First-principles data

Al3FeRh2 [P4/mmm] by RPA@r2SCAN (remark: doubtful: it includes the strain energy of another functional's geometry) => formation enthalpy -0.8 eV per atom
Zr2Si [I4/mcm] by DFT (PBEsol) => V/N 19 A^3/atom; vs expt.: volume = 19.29 Å³/atom (diffraction)
CdZn6Se7 [R3m], +1.5% biaxial strain in the (0001) plane, other dimensions held by r2SCAN+D3(BJ) => mh* (harmonic average over directions) 0.435 m_0, energy difference ΔE with respect to the unstrained lattice 4.762 meV per atom, direction-averaged in-plane stress σip (positive for tension) 2.133 GPa
BiHg2InSr [C2/m] by BEEF-vdW => V/N 32 A^3/atom
Ga3NbSc4 [I4/mmm] by MACE-MPA-0 (machine-learned potential) => second-order elastic constant C44 66.03 GPa, ν (Hill average) 0.288, longitudinal acoustic velocity (polycrystalline average) 5.213 km/s, transverse acoustic velocity vT in polycrystalline form 2.845 km/s, Debye temperature ΘD from the average sound velocity 353.1 K
Se4Sn2Te2Ti [C2/m], -3% biaxial strain in the (001) plane, other dimensions held by HSE06 hybrid DFT => average DOS within approximately ±0.2 eV of the Fermi level 0.143 states/eV per atom
BaSn2Te3 [P-3m1] by HSE06 hybrid DFT => calculated bandgap energy 1.0 eV
Cu7Si2 [P-3m1], at 6 GPa by HSE06 hybrid DFT => average DOS within approximately ±0.2 eV of the Fermi level 0.177 states/eV per atom
C8H4N2S2 [P21/c] by rVV10 (remark: without LO-TO splitting) => highest phonon wavenumber at q = 0 (without LO–TO splitting) 3136 1/cm
Br2Cl2K2Zn [I4/mmm] by SCAN => calculated bandgap energy 3.3 eV
MgSnO2 [Pmmn] by DFT (PBEsol) => electron effective mass m* 0.50 m_0
Fe6Si [R-3m], at 7.5 GPa by r2SCAN meta-GGA => total magnetic moment per atom 1.9 μB per atom
CaCu5-type lanthanum pentanickel by r2SCAN meta-GGA => V/N 14 A^3/atom; vs expt.: volume = 14.42 Å³/atom (diffraction)
Br6PdSr [R-3] by DFT (PBEsol) => electron effective mass m* 1.59 m_0
Al3AsIn2Sb4 [Cm], on the lattice of Ga2Al3AsSb4 by TPSSh => calculated bandgap energy 1.5 eV
AlLaO6ScY [R3], -1.5% uniaxial strain along [11-20] by DFT (PBEsol) (remark: doubtful) => mh* (harmonic average over directions) 1.802 m_0
S4V5 [I4/m], +1.2% biaxial strain in the (100) plane by MACE-MPA-0 (machine-learned potential) => V/N 14 A^3/atom; vs expt.: unstrained S4V5 (I4/m): volume = 14.47 Å³/atom (diffraction)
magnesium hexafluorostannate [Fm-3m] by revPBE0 => calculated lowest direct bandgap 8.366 eV
O6ScTaZr [P-31c] by SevenNet-0 (machine-learned potential) => V/N 12 A^3/atom
Mn4SnC2As [P-6m2] by DFT-LDA (remark: not the ground state) => V/N 11 A^3/atom
orthorhombic dichromium boride, +3% uniaxial strain along [100] by DFT (PBEsol) => energy difference ΔE with respect to the unstrained lattice 12.45 meV per atom, axial stress under uniaxial loading (tensile positive) 14.42 GPa
B2 cobalt monosilicide, -3% biaxial strain in the (001) plane by r2SCAN+rVV10 => V/N 10 A^3/atom
Au2PtSc [P4/mmm] by DFT (PBEsol) => bulk modulus K 170 GPa
MgFePdPt [Pmma], Pmma order with 100% unlike pairs by PBEsol+DMFT => maximum PM-phase persistent d-shell moment 2.840 μ_B, largest unscreened (instantaneous) d-shell local moment 2.951 μ_B